Simulation summary

Within r²SCAN+rVV10, CsSnSb (P63mc) is found to have a net magnetization of 0.00 μB/atom.
SmHS (P6_3/mmc, hexagonal) was studied in r²SCANh (remark: 4f moments left out), where its net magnetization equals 0.00 μB/atom.
Within r²SCAN+D4, TiNbTe4 (P2/m, monoclinic) is found to have an average volume per atom of 27.6 Å³/atom.
Cu2ZnO2 (P4_12_12, tetragonal) was studied in HSEsol, where its average volume per atom equals 11.8 Å³/atom.
Within HSE, NF3 (Pa-3) is found to have a calculated bandgap energy of 9.20 eV.
Within r²SCAN+rVV10, Be5Te4S (I-4) is found to have a B0 of 67 GPa.
ilmenite-type TiSnO3 (R-3) was studied in r²SCAN+rVV10, where its theoretical density equals 4.69 g/cc, its signed distance to the hull of all other phases (positive above) equals 27 meV atom⁻¹ and its atomization energy per atom equals 5.97 eV atom⁻¹.
Within r²SCAN, Mg3Al3N5 (R3m, rhombohedral) is found to have a modulus of elasticity in shear of 98 GPa and an elastic modulus of 244 GPa.
hafnium disulfate (P-3m1, trigonal) was studied in HSE, where its calculated bandgap energy equals 6.18 eV.
Ru2Si (Fm-3m, cubic) was studied in r²SCAN, where its average volume per atom equals 14.5 Å³/atom.
Within r²SCAN+rVV10, BaCd4S5 (P-4m2, tetragonal) is found to have a heat of formation of -1.08 eV atom⁻¹.
disodium molybdate (Fd-3m, cubic) was studied in r²SCAN, where its maximum phonon frequency ω_max at the Gamma point (no NAC) equals 910 cm⁻¹, its position of the strongest Raman peak between 700 and 1400 cm⁻¹ equals 910 cm⁻¹, its Raman efficiency of the most intense line between 700 and 1400 cm⁻¹ equals 105.3 10⁻⁹ per cm and steradian, its area of the most intense Raman band in the 700–1400 cm⁻¹ range as a percentage of the full-spectrum area equals 41 % and its differential Raman cross-section per unit volume summed over all non-LO lines between 700 and 1400 cm⁻¹ equals 140.4 10⁻⁹ per cm and steradian. As measured, Na2MoO4 (Fd-3m) has a highest zone-centre phonon of 888 cm⁻¹ (cubic spinel, powder, 300 K, Raman spectroscopy).
C54-titanium disilicide (spin-orbit: if heavy) was studied in r²SCAN, where its logarithmic average phonon frequency ω_log equals 30.9 meV and its r2SCAN λ⟨ω²⟩ with spin-orbit correction where applied equals 348 meV².
silver monobromide (P4/nmm, tetragonal) was studied in r²SCAN+rVV10, where its heat of formation equals -0.39 eV atom⁻¹. In experiments on AgBr (Fm-3m), the formation enthalpy is -100.37 kJ/mol (298 K).
Within r²SCAN+rVV10, molybdenum tetrasulfide (P2/m, monoclinic) is found to have an average volume per atom of 21.8 Å³/atom.
Within r²SCANh, Ta2V4O9 (P-3c1, trigonal) is found to have a heat of formation of -2.81 eV atom⁻¹.
Within r²SCAN, the (100) face of cubic perovskite barium metasilicate is found to have an E_surf of 0.96 J/m².
Within HSE, Zn5Be3Te8 (P-4) is found to have a calculated bandgap energy of 2.76 eV.
Within r²SCAN+U, RbCrVO3F3 (Pnma, orthorhombic) (remark: the magnetic order is undecided) is found to have a maximum local magnetic moment of 2.36 Bohr magnetons, a volume magnetization μ0M of 0.28 T and an energy by which FM order is favored over the best competing order of 0.0 meV per magnetic atom.
tantalum trisulphide (P2_1/m, monoclinic) was studied in vdW-DF3-opt2, where its average volume per atom equals 17.9 Å³/atom. In the lab, TaS3 (C2/m) shows a volume of 19.46 Å³/atom (293 K, diffraction).
Within r²SCAN+rVV10, Tl6Ti2O6S (P2_1/m, monoclinic) is found to have a net magnetization of 0.00 μB/atom.
Within HSE, Cs2RbBiTe3 (P2_13, cubic) is found to have a calculated bandgap energy of 2.25 eV.
Within r²SCAN, Gd2CF2 (P-3m1, trigonal) is found to have a net magnetization of 0.00 μB/atom.
Within r²SCAN, Li4Cu3Ge2C6 (P321, trigonal) is found to have a net magnetization of 0.00 μB/atom.